GaB₂N₂P (space group P3m1), in the unit cell of AlB₂N₂P by GGA-PBEsol => electron effective mass m* 0.40 m0
vacancy-ordered double perovskite cesium hexaiodotellurate, at 1.5 GPa by HSEsol => calculated VBM–CBM gap 1.70 eV [observed: Cs2TeI6 (Fm-3m) at ambient pressure: optical gap 1.59 eV (UV-vis reflectance)]
GaAl2P2As (space group P3m1), +2% biaxial strain in the (0001) plane by PET-MAD-S 1.6 (machine-learned potential) => strain energy per atom 8.730 meV/atom, mean in-plane stress σ∥ (positive = tensile) 3.201 GPa
Hf₂Pd (space group I4/mmm), (001) in-plane biaxial strain of +1%, no out-of-plane cell relaxation by GGA-PBEsol => density of states within about 0.2 eV of the Fermi energy 0.600 states/eV per atom, average electron speed at the Fermi level 4.823 10⁵ m/s, Drude plasma energy ħω_p averaged over directions 4.669 eV, basal-plane Drude plasma energy ħω_p 4.729 eV, Drude ħω_p (c-axis component) 4.546 eV, ρ0λ averaged over transport directions 12.32 10⁻¹⁶ Ω m²